{"compound": "infinite-layer SrFeO₂", "experiment": "a = 3.991, c = 3.475 Å (diffraction)", "method": "DFT (PBE)", "theoretical density [g/cm^3]": 5.383, "nearest-neighbor distance averaged over all atoms [Å]": 2.126, "unit-cell edge length a [Å]": 3.911, "lattice constant c [Å]": 3.539, "⟨dNN⟩ (Sr site, 8-fold coordination) [Å]": 2.637}
{"compound": "ordered AlSe₀.₅S₀.₅", "system": "nanosheet, biaxial in-plane strain ε = +1%", "method": "HSE06@PBE", "calculated direct gap Eg,dir [eV]": 3.441}
{"compound": "ordered W₀.₅Mo₀.₅N", "space_group": "#156", "method": "MACE-MPA-0 (machine-learned potential)", "lowest q = 0 optical phonon frequency ν_opt (minus sign if imaginary) [cm-1]": 82.78}
{"compound": "EuGe2-type calcium disilicide", "experiment": "volume 22.25 Å³/atom (diffraction)", "method": "r2SCAN meta-GGA", "volume per atom [A^3/atom]": 21.5}
{"compound": "NbSiC₂", "space_group": "#186", "method": "PW91", "volume per atom [A^3/atom]": 12.4}
{"compound": "Hf2ZrTiO8", "space_group": "C222", "system": "+2.4% biaxial strain in the (001) plane", "method": "DFT (PBE)", "remark": "doubtful", "average electron effective mass [m₀]": 1.01}
{"compound": "3C-silicon carbide", "experiment": "smallest direct gap 6.0 eV (3C, 298 K)", "method": "RPBE", "calculated direct gap Eg,dir [eV]": 4.571}
{"compound": "HgSnAsBi", "space_group": "#160", "system": "cell parameters taken from HgGeAsBi", "method": "DFT (PBE)", "density of states N(E) averaged over approximately EF ± 0.2 eV [states/eV per atom]": 0.455, "average vF [10⁵ m/s]": 4.573}
{"compound": "Ti₃WIrCu₅", "space_group": "#38", "system": "external pressure of 6 GPa", "method": "r²SCAN+rVV10", "density of states N(E) averaged over approximately EF ± 0.2 eV [states/eV per atom]": 0.615}
{"compound": "NiO (nickel oxide)", "space_group": "#129", "method": "DFT-LDA", "remark": "doubtful", "net magnetic moment μ [μ_B/atom]": 0.00}
{"compound": "GaSb (gallium antimonide)", "space_group": "#216", "system": "cell parameters taken from InSb", "experiment": "unstrained GaSb (zincblende, F-43m): bulk modulus 56 GPa", "method": "DFT (PBE)", "bulk modulus B0 [GPa]": 14}
{"compound": "Ti2CrPt", "space_group": "Fm-3m", "system": "on the lattice of Ti2MoPt", "method": "DFT (PBEsol)", "maximum site-projected spin moment [Bohr magnetons]": 0.000, "Hill-averaged Poisson ratio": 0.324, "speed of sound (longitudinal, polycrystalline) [km s⁻¹]": 5.068, "vt (polycrystal) [km s⁻¹]": 2.587, "Debye temperature ΘD from the average sound velocity [K]": 349.9}